Computed values

compound; symmetry; system; measured; method; remark; result
BaCa3Ge2 (110) surface; Pmc21, #26; film 13.0 angstroms in thickness; -; DFT-r2SCAN; -; conduction band minimum below the vacuum level 1.89 eV
L12 Ag3In; -; As_In center, substitution level 1/8; -; DFT-r2SCAN; -; D(E) averaged from about 0.4 eV below to about 0.4 eV above EF 0.323 states/eV per atom
LaAu2; -; (110)-oriented film, thickness ≈ 8 Å, Pt substituted for the outermost Au; -; DFT-PBEsol; -; "average nearest-neighbor distance 2.728 Å; thickness excluding van der Waals radii 6.872 Å; first-neighbor distance from a substitutional site to the film's host atoms 2.689 Å"
CsInVCl6 (11-20) surface; P312, #149; film 6.5 angstroms in thickness; -; DFT (LDA); not the ground state; net magnetic moment μ 0.33 μ_B/atom
SrRh2As2 (100) surface; I4/mmm, #139; film 8.1 angstroms in thickness; -; DFT-HSE06; -; D(E) averaged from about 0.2 eV below to about 0.2 eV above EF 0.212 states/eV per atom
Nb2RuAl3; P63/mmc; (10-10) surface, 8.9 Å film; -; r²SCAN+SOC; -; theoretical energy gap 0.00 eV
NbRu2NiAl2; Amm2; (010) surface, 6.3 Å film; -; r²SCAN+rVV10; -; surface energy 2.50 J m-2
Ba2Pd4SnSb3; C222, #21; Ni_Pd center (site 2 of 3), substitution level 1/12; -; DFT-r2SCAN; -; "a 6.673 Å; b lattice parameter 6.688 Å; c-axis lattice parameter 10.87 Å; mean dopant-site bond length (CN = 4) 2.590 Å; change in average atomic volume -0.763 %"
InGa3Al4As8; C2, #5; V_Ga^× center (site 2 of 2), 32 atoms per supercell; -; DFT-HSE06; -; "theoretical largest energy gap near the Fermi level 1.005 eV; theoretical HOMO-LUMO energy gap ΔEHL 0.000 eV"
Ba2LaTaO6; C2/m, #12; Mo_Ta center, substitution level 1/4; -; DFT-HSE06; -; "theoretical largest energy gap near the Fermi level 2.176 eV; theoretical HOMO-LUMO energy gap ΔEHL 1.848 eV; net spin magnetisation per cell 1 μB; largest single-site spin moment (m_max) 0.586 μB"
ScPd2In2 (10-10) surface; P-3m1, #164; film 11.8 angstroms in thickness; -; DFT-r2SCAN; -; "average nearest-neighbor distance 2.710 Å; geometric slab thickness excluding atomic radii 10.56 Å; shortest interatomic contact 2.653 Å"
Cr8BC3; C2; -; -; PET-OMat-S (machine-learned potential); -; E_form -0.10 eV per atom
BaGaAlTe4 (100) surface; P4/nbm, #125; film 4.2 angstroms in thickness; -; DFT-HSE06; -; conduction band minimum below the vacuum level 3.11 eV
1T-HfTe2; P-3m1; -; -; rev-vdW-DF2; -; D(E) averaged from about 0.4 eV below to about 0.4 eV above EF 0.253 states/eV per atom
Sc2IrNi3; R-3m, #166; V_Ni^× center, 24 atoms per supercell; -; DFT-r2SCAN; -; D(E) averaged from about 0.4 eV below to about 0.4 eV above EF 0.862 states/eV per atom
ZnCd2Hg2Se2Te3; Cm; -; -; PET-OMAD-S (machine-learned potential); -; "G_VRH 15.08 GPa; Hill Young's modulus EH 40.71 GPa; maximum zone-centre vibrational frequency of the computational cell 198.8 cm⁻¹; E_mix (ref. Cd3Hg2Se2Te3 and Zn3Hg2Se2Te3, both Cm) 1.794 meV/atom; νH 0.350; vL (polycrystal) 3.123 km/s"
FeCoNi3Pt3; C2/m; -; -; MACE-MPA-0 (machine-learned potential); -; "G_VRH 97.90 GPa; Hill Young's modulus EH 256.1 GPa; maximum zone-centre vibrational frequency of the computational cell 250.6 cm⁻¹; νH 0.308; vL (polycrystal) 5.043 km/s; transverse sound velocity vt of the polycrystalline aggregate 2.656 km/s"
HfZr7Pt2Cu2; Cm; -; -; DFT-r2SCAN; -; "mean Hf–neighbor distance (13 nearest neighbors) 3.091 Å; mean Zr–neighbor distance (13 nearest neighbors) 3.116 Å"
CuBS2; I-42d, #122; Ru_Cu center, substitution level 1/10; -; DFT-PBEsol; -; "net spin magnetisation per cell 1 μB; largest single-site spin moment (m_max) 0.495 μB"
WB2; C2/m; -; WB2 (P63/mmc): band gap = 0 eV (metallic, no gap); DFT-PBEsol; -; theoretical energy gap 0.00 eV
Sc3In5; Cmmm, #65; -; -; r²SCAN+SOC; -; D(E) averaged from about 0.4 eV below to about 0.4 eV above EF 0.572 states/eV per atom
MgHf2C (11-20) surface; R-3m, #166; film 4.9 angstroms in thickness; -; DFT-PBEsol; -; D(E) averaged from about 0.2 eV below to about 0.2 eV above EF 1.100 states/eV per atom
NiO2; -; S substituting for O in a sheet, 1 in 24; -; DFT-HSE06; -; "theoretical largest energy gap near the Fermi level 2.793 eV; theoretical HOMO-LUMO energy gap ΔEHL 2.793 eV"
InSbSSe2; -; V_In^× center in a sheet, 35 atoms per supercell; -; r²SCAN+D3(BJ); doubtful: the cells may differ in a second way, such as a distortion that only some of them made, so their differences needn't come from the stated change; work function 5.63 eV
PtPd9Zn2; P4/mmm, #123; Ni_Pd center (site 1 of 4), substitution level 1/36; -; DFT-r2SCAN; -; "D(E) averaged from about 0.4 eV below to about 0.4 eV above EF 0.979 states/eV per atom; largest single-site spin moment (m_max) 1.115 μB"
ScZrRuAg; P4mm; (110) surface, 6.7 Å film; -; DFT-r2SCAN; -; D(E) averaged from about 0.2 eV below to about 0.2 eV above EF 0.687 states/eV per atom
Mg2TaPd9; P4/mmm, #123; N_i^× center, 24 atoms per supercell; -; r²SCAN+SOC; -; D(E) averaged from about 0.4 eV below to about 0.4 eV above EF 0.530 states/eV per atom
CmPd3; -; (111)-oriented film, ≈7-Å-thick layer; -; HISS; not the ground state; work function 3.93 eV
HfPt2Au (110) surface; P4/mmm, #123; film 4.9 angstroms in thickness; -; DFT (LDA); doubtful; work function 4.99 eV
Ti4N2PSb; P-6m2, #187; Sb_P^× center, 32 atoms per supercell; -; DFT-PBEsol; -; D(E) averaged from about 0.4 eV below to about 0.4 eV above EF 0.513 states/eV per atom
Ag2Te3 (010) surface; Immm, #71; film 4.3 angstroms in thickness; -; MS-PBEl; -; D(E) averaged from about 0.2 eV below to about 0.2 eV above EF 0.451 states/eV per atom
FeCo5Pt4; Amm2, #38; -; -; DFT-PBEsol; -; E_form 0.02 eV per atom